Calculated properties

formula, space group, case, measured, theory, remark, atomic volume [Å^3/atom]
Pt2AgS3, P-3m1, -, -, PBEsol, -, 18
Cu1 In1 S1 Se1, #9, -, -, PBEsol, -, 22
Ge1 Si3 Sn2, #156, -1.5% (0001) biaxial strain, -, GFN1-xTB (tight binding), -, 25
In3 N2 P1 Sc6, #12, -, -, PET-OMat-S (machine-learned potential), -, 19
K1 S1, #71, -, -, PBEsol, doubtful: it relaxed to a cell whose proportions differ from the given one's by over 8%, 32
Ir2 Pd1 Zn3, #65, -, -, PBEsol, -, 13
Al4 N3 P1, #8, -, -, HSE06, -, 13
PdAuNiIn, Pmmm, -, -, PET-OMat-S (machine-learned potential), -, 16
Ta3B2, P4/mbm, -, -, r2SCAN+D3(BJ)+SOC, -, 12
Ga3B2NP4, R3m, -, -, LDA, -, 14
Ga1 In3 P3 Sb1, #25, -, -, r2SCAN+SOC, -, 26
Co1 Hf2, #140, -, -, r²SCAN, -, 18
cubic CaTiO3, #221, -, "CaTiO3 (Pnma): volume 11.17 Å³/atom (298 K, diffraction)", PET-MAD-S 1.6 (machine-learned potential), -, 11
Ga4Al3N4As3, R3m, -, -, PBEsol, -, 15
O6 Sn1 Sr2 Ti1, #87, -, -, r2SCAN+rVV10, -, 12
Ti2TaSn, Cmcm, -, -, MACE-MPA-0 (machine-learned potential), -, 18
Au1 Cs1 Se1, #63, -, volume 35.34 Å³/atom (diffraction), vdW-DF-C09, -, 32
Hf1 N2 V1 Zr1, #160, -, -, r²SCAN, -, 13
C1 Mo2 N3 Nb2, #156, -, -, PET-MAD-S 1.6 (machine-learned potential), -, 11
Cd1 Hg1 Se1 Te1, #6, -0.8% axial strain in the [001] direction, -, PBEsol, -, 31
Mg2Zn2S3Te, Amm2, -, -, MACE-MPA-0 (machine-learned potential), -, 24
B2 Ga2 In1 Sb5, #160, -, -, r²SCAN, -, 26
SrCaZn, P4/nmm, -, -, AM05, -, 34
Al3 As2 N1, #119, -, -, r²SCAN, -, 18